Ta4Pt4SiGe3 in Pm by DFT-r2SCAN => density of states within about 0.4 eV of the Fermi energy 0.457 states/eV per atom, TaPtSi–TaPtGe mixing energy (Pnma endmembers as reference) -5.221 meV atom⁻¹
Ga2In6TeSe7, neutral Ga on the Se site (GaSe) (site 4 of 7) in a sheet, 32-site supercell by AM05 (remark: doubtful) => work function 4.71 eV
alpha-Co in P6_3/mmc by r²SCAN+rVV10 => density of states within about 0.4 eV of the Fermi energy 0.833 states/eV per atom, electron spin polarization in an energy window around E_F -67.10 %, largest on-site spin moment 1.799 Bohr magnetons [measured: ordered moment 1.71 μB (powder, for Co)]
AuScBaS3 in Cmcm by PET-MAD-S 1.6 (machine-learned potential) => formation energy -1.75 eV/atom
EuAgSeF in P4/nmm by DFT-HSE06 (remark: doubtful: it includes the strain energy of another functional's geometry) => formation energy -2.13 eV/atom
GaCo6Fe5 in Immm by DFT-PBEsol => formation energy -0.09 eV/atom
SnZn2Ag2 (100) in P4/mbm, film thickness 3.9 Å by PET-OMat-S (machine-learned potential) => surface formation energy 0.63 J m-2
ReW3S2Se6 in Pm, neutral Se vacancy (VSe) (site 1 of 6), 24-site supercell by DFT-HSE06 (remark: doubtful: the cells may differ in a second way, such as a distortion that only some of them made, so their differences needn't come from the stated change) => density of states within about 0.4 eV of the Fermi energy 0.195 states/eV per atom